Computed values

[HSE] Ca2Mn3O8 (C2/m) (remark: not the ground state): largest local magnetic moment (spin contribution) = 2.630 μB; vs experiment: ordered moment 2 μB (for Mn, 4 K, neutron powder diffraction)
[HSE] hexagonal SSeW (P-6m2, no. 187), point defect V_{W}[0] (next to 6 S), 24-atom cell: largest local magnetic moment (spin contribution) = 0.000 μB